Simulation summary

Q: What does DFT (r2SCAN) give for the (100) surface plane of tetragonal Ga1 O6 Sb1 Sr2 in No. 87 (5.5 Å film)?
A: The ionization energy is 5.44 eV.

Task: estimate the DFT-PBEsol result for the (11-20) surface plane of hexagonal Mo1 Ru1 in No. 187 (12.3 Å film).
Answer: work function 4.27 eV

Task: estimate the DFT-PBE result for tetragonal O4 Ta1 Ti1 in No. 109.
Answer: volume 11.5 Å³ per atom

Task: estimate the DFT-PBE result for the (110) surface plane of tetragonal Co1 Fe2 Ni1 in No. 123 (4.1 Å film).
Answer: surface energy 1.91 J/m²

Q: What does DFT-PBEsol give for orthorhombic copper diselenide (CuSe2) in No. 58?
A: The lattice constant a is 4.976 Å, the lattice constant b is 6.117 Å, the lattice constant c is 3.731 Å, the density is 6.477 g/cm³, the mean distance to the nearest neighbour is 2.417 Å and the shortest distance between two atoms is 2.362 Å.
When CuSe2 (Pnnm) is measured, a = 5.103, b = 6.292, c = 3.812 Å (diffraction, on the paper's own axes).

Task: estimate the MACE-MPA-0 (machine-learned potential) result for trigonal As1 Ga3 Sb2 in No. 156.
Answer: formation energy -0.20 eV per atom

Task: estimate the SevenNet-l3i5 (machine-learned potential) result for a S substitutional on P in rhombohedral ordered AlP0.5As0.5 in No. 160 (1 in 7).
Answer: substitution energy -0.27 eV

Task: estimate the PBE+D3(BJ) result for a Cl substitutional on Te in hexagonal Hf1 S2 Te2 W1 in No. 187 (1 in 8).
Answer: substitution energy -1.80 eV